Computed values

Mn3Ir4Ga (Pmmm), -2.4% biaxial strain in the (001) plane by LDA (remark: doubtful) -> calculated energy band gap 0.00 eV
monoclinic PtZn2Ag2 (No. 8) by PET-OMAD-S (machine-learned potential) (remark: without LO-TO splitting) -> highest optical phonon frequency at Γ 190 cm⁻¹
SrLaCu2Ge12 (I4/mmm), +0.5% biaxial strain in the (100) plane by PBEsol -> DOS near EF (about ±0.4 eV) 0.447 states/eV per atom, E_strain -0.271 meV per atom, mean in-plane stress σ∥ (positive = tensile) -0.122 GPa
orthorhombic Cd2SnGeP4 (No. 40) by MACE-MPA-0 (machine-learned potential) -> atomic volume 25.4 Å³ per atom
monoclinic Sn3TiS4Se4 (No. 10) by LDA -> calculated energy band gap 0.00 eV
tetragonal SrZn6 (No. 123) by PBEsol (remark: without LO-TO splitting) -> highest optical phonon frequency at Γ 200 cm⁻¹
W4Te5S3 (Cm) by TASK -> calculated minimum direct band gap 1.203 eV
rhombohedral MgGe2 (No. 166) by PET-MAD-S 1.6 (machine-learned potential) -> isotropic shear modulus μ (Hill approximation) 31.60 GPa, polycrystalline Young's modulus (Hill) 80.55 GPa, c11 108.7 GPa, c12 26.68 GPa, c13 42.43 GPa, c33 95.39 GPa
Pd3AuZn (C2/c) by r2SCAN -> DOS near EF (about ±0.2 eV) 0.382 states/eV per atom
orthorhombic Sn3S (No. 25) by vdW-DF-cx -> calculated energy band gap 0.00 eV
rhombohedral Rb3K2CuAsP (No. 166), R-3m site ordering, fraction of unlike pairs = 100% by r2SCAN+D4+SOC (remark: doubtful: it includes the strain energy of another functional's geometry) -> formation energy -0.38 eV atom⁻¹
cubic Hf2CrMn (No. 225) by SevenNet-l3i5 (machine-learned potential) -> formation energy 0.00 eV atom⁻¹
orthorhombic mercury(II) bromide (HgBr2) (No. 36) by r2SCAN+rVV10 -> me* 0.39 m_0
TiCrSb (Pnma), on the lattice of ZrCrSb by PBEsol+DMFT -> long-time d-shell moment in the paramagnet (maximum over sites) 3.285 μ_B, largest unscreened (instantaneous) d-shell local moment 3.609 μ_B
tetragonal Ti5ZnCd2 (No. 139) by r2SCAN -> ρ_calc 6.371 g cm⁻³, average nearest-neighbor distance 2.812 angstrom, cell parameter a 3.976 angstrom, unit cell dimension c 17.46 angstrom, average Cd-site bond length (12 nearest neighbors) 2.995 angstrom
trigonal In2Pb7 (No. 162) by vdW-DF-cx (remark: doubtful) -> DOS near EF (about ±0.2 eV) 0.426 states/eV per atom
tetragonal calcium titanium oxide (No. 140) by HSE06+BSE -> Eb (lowest direct exciton) 0.473 eV, n(589 nm) with excitonic effects 2.451; vs measured: CaTiO3 (Pnma): refractive index = 2.35 (at 589 nm)
rhombohedral Zn3Al2S5Se (No. 146), +1% (0001) biaxial strain by revPBE0 -> calculated energy band gap 4.08 eV
trigonal Ba2EuSb2 (No. 164) by r2SCAN -> max. atomic spin moment ms 6.617 μ_B
orthorhombic Nb3Ru5Co4 (No. 47) by HSE06 -> calculated energy band gap 0.00 eV
cubic barium disilicide, -0.75% (001) biaxial strain by r2SCAN -> lowest zone-center optical phonon frequency (negative if imaginary) 59.53 cm⁻¹
cubic Cu4Al (No. 198), +2% (001) biaxial strain by PBEsol -> mean in-plane stress σ∥ (positive = tensile) 3.075 GPa
La4ZnCd2HgSi4 (C2), at 1.5 GPa by r2SCAN -> DOS near EF (about ±0.4 eV) 0.545 states/eV per atom
ZnGa2Se4 (Fd-3m), -1.5% uniaxial strain along [110] by r2SCAN -> calculated minimum direct band gap 1.062 eV; vs measured: unstrained ZnGa2Se4 (defective stannite, I-42m): band gap = 2.44 eV (single crystal, 0 K, temperature-dependent optical absorption)